Calculated properties

The (100) facet of YCo₂Si₂ (space group I4/mmm) (9.6 Å film) was studied in DFT (PBEsol), where its E_vac − EF equals 4.28 eV.
The (100) surface of ZrAu2 (space group I4/mmm) (5.3 Å film) was studied in r²SCAN+SOC, where its E_vac − EF equals 4.23 eV.
Within r2SCAN meta-GGA, the (001) surface of PtS2 (space group Fd-3m) (5.0 Å film) is found to have an E_vac − EF of 5.79 eV.
Within vdW-DF-cx, the (110) surface of Hf2MnIn (space group P4/mmm) (8.9 Å film) is found to have an E_vac − EF of 4.44 eV.
Within HSE06 hybrid DFT, the (11-20) facet of La₃Bi₂Te (space group P-3m1) (9.2 Å film) is found to have an E_vac − EF of 3.16 eV.
Within DFT (PBEsol), the (100) surface of LaMnSi (space group P4/nmm) (10.0 Å film) is found to have an E_vac − EF of 2.93 eV. When LaMnSi (P4/nmm) is measured, the work function is 3.2 eV.
Within DFT (PBEsol), the (001) facet of Zr₂IrP (space group P2₁/m) (14.1 Å film) is found to have an E_vac − EF of 2.48 eV.
Within r²SCAN+SOC, the (10-10) surface of Sc2RuAl3 (space group P63/mmc) (4.6 Å film) is found to have an E_vac − EF of 3.53 eV.
The (100) facet of InAu₂Sb (space group Pmmn) (4.3 Å film) was studied in DFT-LDA, where its E_vac − EF equals 4.49 eV.
Within HSE06 hybrid DFT, the (110) facet of Nb₂Mo₂CN₃ (space group P2/m) (12.7 Å film) is found to have an E_vac − EF of 3.62 eV.
Within BEEF-vdW, a slab model of the (100) surface of TaW₄Mo₄ (about 10 Å thick (on the ordered crystal's own axes), with Nb for the outermost Mo) is found to have an E_vac − EF of 4.20 eV.
A (010) film of Ru3Ga2Al (about 13 Å thick ({110} on the underlying cubic axes)) was studied in vdW-DF3-opt1, where its E_vac − EF equals 4.91 eV.
Within DFT (PBEsol), the (100) facet of LaCuCoP₂ (space group I-4m2) (7.9 Å film) is found to have an E_vac − EF of 3.92 eV.
A slab model of the (110) surface of CeAl (about 9 Å thick) was studied in DFT (PBEsol), where its E_vac − EF equals 3.02 eV.
The (100) facet of SrCoRuGe₂ (space group I-4m2) (4.1 Å film) was studied in r2SCAN meta-GGA, where its E_vac − EF equals 3.69 eV.
A slab model of the (100) surface of La₂Pd₂Ge (about 11 Å thick (on the ordered crystal's own axes)) was studied in HSE06 hybrid DFT (remark: doubtful), where its E_vac − EF equals 2.59 eV.
The (100) facet of Sc₄AsS₃ (space group I4/mmm) (7.8 Å film) was studied in DFT (PBEsol), where its E_vac − EF equals 3.13 eV.
Within r2SCAN meta-GGA, the (110) facet of Sc₄ZrAg₅ (space group P4/mmm) (9.5 Å film) is found to have an E_vac − EF of 3.66 eV.
Within HSE06 hybrid DFT, the (010) surface of VMoAs4 (space group Cm) (9.8 Å film) is found to have an E_vac − EF of 4.64 eV.
Within HISS, a slab model of the (11-20) surface of La₂Al₂Se (about 9 Å thick (on the ordered crystal's own axes), with Lu for the outermost La) is found to have an E_vac − EF of 4.04 eV.
Within HSE06 hybrid DFT, the (010) facet of TaRu (space group Cmmm) (10.1 Å film) is found to have an E_vac − EF of 3.83 eV.
The (100) facet of WRu₃ (space group I4/mmm) (7.6 Å film) was studied in HSE06 hybrid DFT, where its E_vac − EF equals 4.59 eV.
Within r2SCAN meta-GGA, a slab model of the (110) surface of PtCuAl (about 8 Å thick, with Co for the outermost Cu) is found to have an E_vac − EF of 4.50 eV.
Within rev-vdW-DF2, a slab model of the (001) surface of LaIr₄Ge₆ (about 9 Å thick (on the ordered crystal's own axes)) is found to have an E_vac − EF of 4.71 eV.